First-principles data

formula; symmetry; system; theory; remark; ionization potential [eV]; measured
SnSb2Te4; R-3m; sheet, 2 layers; rev-vdW-DF2; -; 4.86; -
ilmenite cadmium titanate (101̄1); -; 17.4 Å film; DFT (PBEsol); -; 6.26; -
α-germanium telluride (112̄0); R3m, rhombohedral; 12.5 Å film; DFT (PBEsol); -; 4.68; -
WS2; P63/mmc; sheet, 1 layer; r2SCAN+rVV10; -; 5.89; WS2 (R3m): ionisation energy = 5.74 eV (film, 1 layer)
Sn₃SSe₂ (101̄0); P3̄m1, trigonal; 10.8 Å film; DFT (PBEsol); -; 4.54; -
ordered GaTe₀.₅Se₀.₅; R3m, rhombohedral; two-dimensional (2D) nanosheet, 2 layers; vdW-DF2; doubtful; 4.75; -
silica; -; (101̄0)-oriented slab, about 7 Å thick, with Se for the outermost O; revPBE; -; 5.88; -
baddeleyite-type hafnium oxide (0 1 0); -; 10.3 Å film; DFT (LDA); -; 3.79; -
phenacite-type germanium nitride (0001); -; 7.7 Å film; DFT (PBE); -; 5.97; -
SnHf₂S₆; -; neutral Hf vacancy (V_Hf) in a sheet, 27-atom cell; hybrid DFT (HSE06); doubtful; 7.05; -
zinc-blende cadmium sulfide (1 1 0); F4̄3m, cubic; 12.4 Å film; DFT (PBE); -; 5.99; CdS (phase not stated): ionisation energy = 6.7 eV (single crystal, (110) face, 1x1 surface)
cubic cadmium selenide (1 1 0); F4̄3m, cubic; 8.8 Å film; DFT (PBE); -; 5.73; CdSe (wurtzite, P63mc): ionisation energy = 6.62 eV ((110) face, photothreshold)
zinc-blende AlP; F-43m; (110) surface, 11.7 Å film; DFT (PBE); -; 5.73; -
Bi2Te3; R-3m; sheet, 3 layers; r2SCAN+D3(BJ); -; 5.02; Bi2Te3 (R-3m): ionisation energy = 5.3 eV (photoemission threshold)
InGaS2; R3m; sheet, 1 layer; DFT (LDA); doubtful; 6.66; -
ZnSnS₂; -; two-dimensional (2D) nanosheet; DFT (PBE); doubtful; 6.06; -